Formula  Space group  Case  experiment  Functional  Remark  Result
Ru6Cd5P  Immm  pressurized to 20 GPa  -  HSE06  -  N(E) within ~0.4 eV of EF 0.489 states/eV per atom; spin polarisation of the electronic states near the Fermi level -28.83 %; max. atomic spin moment ms 1.324 Bohr magnetons
Hf5RhRu4  P4/mmm  under biaxial strain of +2% in the (001) plane, other dimensions fixed  -  r²SCAN  doubtful  N(E) within ~0.2 eV of EF 0.333 states/eV per atom; elastic strain energy 19.67 meV/atom
ZrTiMoCo  P4mm  -  -  PBEsol  -  orbital moment of the most magnetic element 0.029 Bohr magnetons
ScOs2Ge2  I4/mmm  -  -  MACE-MPA-0 (machine-learned potential)  -  heat of formation -0.26 eV atom⁻¹
MoAgCl6  R-3  -  -  AM05  -  N(E) within ~0.2 eV of EF 0.609 states/eV per atom; spin polarisation of the electronic states near the Fermi level 95.39 %; max. atomic spin moment ms 0.847 Bohr magnetons
MnFe3Te4  P-42m  -  -  SevenNet-0 (machine-learned potential)  -  bulk modulus 13 GPa
Zr2SnP  P63/mmc  -  -  PBEsol  -  heat of formation -1.07 eV atom⁻¹
K2IrF6  P-3m1  -  volume 15.00 Å³/atom (diffraction)  r²SCAN  -  mean atomic volume 14.6 Å³/atom
PdAl2  Fm-3m  -  -  HISS+SOC  -  N(E) within ~0.2 eV of EF 0.316 states/eV per atom; average electron speed at the Fermi level 12.88 10⁵ m/s
Ba2Cu2PSbF2  P4mm  -  -  SevenNet-l3i5 (machine-learned potential)  -  heat of formation -1.74 eV atom⁻¹
InGaAl8As4P6  Pm  under biaxial strain of +1.5% in the (001) plane, other dimensions fixed  -  PET-OMAD-S (machine-learned potential)  -  elastic strain energy 5.477 meV/atom; direction-averaged in-plane stress σip (positive for tension) 2.576 GPa
GaAlPSb  Pmc21  -  -  r²SCAN  -  heat of formation -0.37 eV atom⁻¹
MgYRh2Ge2  P-3m1  -  -  MS0  -  heat of formation -0.86 eV atom⁻¹
Sc3AlO  Pm-3m  -  -  PBEsol  -  VRH Poisson's ratio 0.235; polycrystalline P-wave velocity 7.543 km s⁻¹; polycrystalline shear wave velocity 4.439 km s⁻¹; θD from the mean sound velocity 576.8 K
C6H4F8N2O6  P-1  -  -  PBE0-1/3+SOC  -  computed Eg (direct) 8.150 eV
Co3Pt  I4/mmm  uniaxial strain ε = -3% along [001]  unstrained Co3Pt (phase not stated): magnetic anisotropy constant 2 MJ/m³ (298 K)  PBEsol  -  N(E) within ~0.2 eV of EF 1.122 states/eV per atom; spin polarisation of the electronic states near the Fermi level -66.72 %; max. atomic spin moment ms 1.742 Bohr magnetons; E_MCA (positive: easy axis, negative: easy plane) 0.088 meV/atom; magnetocrystalline anisotropy constant K (K > 0 for an easy axis) 1.210 MJ/m³; orbital moment of the most magnetic element 0.062 Bohr magnetons
PdNi3S4  P-43m  -  -  SOGGA  -  N(E) within ~0.2 eV of EF 0.887 states/eV per atom
SiC  P3m1  -  SiC (27-layer polytype, R3m): volume 10.34 Å³/atom (diffraction)  r²SCAN  -  mean atomic volume 10.3 Å³/atom
SrMg2InGe  I4mm  -  -  PET-MAD-S 1.6 (machine-learned potential)  -  heat of formation -0.47 eV atom⁻¹
Zr3O  R-3c  (11-20) biaxial strain, ε = +3%  -  HSE06  -  computed electronic band gap 0.00 eV
Al4Si3GeO14  R-3m  fixed Sc4Si3GeO14 cell  -  PBEsol  -  photon energy at which the absorption coefficient reaches 10 μm⁻¹ 3.926 eV; R at 589 nm 12.31 %; index of refraction n for 589 nm light 2.081; optical extinction coefficient at a wavelength of 589 nm 0.000; index of refraction n for 193 nm light 2.183; optical extinction coefficient at a wavelength of 193 nm 0.486
Sr3Bi2  P-3m1  -  -  HSE06  -  computed electronic band gap 0.64 eV
CdSnSi2O7  C2  -  -  MACE-MPA-0 (machine-learned potential)  -  bulk modulus 146 GPa
HfZr3Ti4Ge4  Amm2  (010) biaxial strain, ε = -1.2%  -  PBEsol  -  mean atomic volume 17.2 Å³/atom
MnIr2Ge  Fm-3m  on the lattice of ZnIr2Ge  -  WC  -  net magnetization 1.23 μB/atom
FeCoAl  P63/mmc  -  -  PBEsol  -  net magnetization 1.02 μB/atom
Ta2Te8ICl  C2  -  -  rev-vdW-DF2  -  computed Eg (direct) 0.464 eV
SeO2  Pmc21  under biaxial strain of +1.5% in the (100) plane, other dimensions fixed  -  optB88-vdW  -  computed electronic band gap 3.78 eV
MgPbP2  I-42d  -  -  HSE06  -  photon energy at which the absorption coefficient reaches 10 μm⁻¹ 2.059 eV; R at 589 nm 36.18 %; index of refraction n for 589 nm light 3.937; optical extinction coefficient at a wavelength of 589 nm 0.549; index of refraction n for 193 nm light 1.800; optical extinction coefficient at a wavelength of 193 nm 2.459
SnSi3C2Ge2  P-4m2  -  -  r²SCAN  -  heat of formation 0.12 eV atom⁻¹
Hg2Zn5S7  I-4m2  -  -  r²SCAN  doubtful  mean electronic dielectric constant ε∞ 6.435; isotropically averaged refractive index n(λ → ∞) 2.537
Ni3Ga2Se2  R-3m  -  -  PET-OMat-S (machine-learned potential)  -  bulk modulus 79 GPa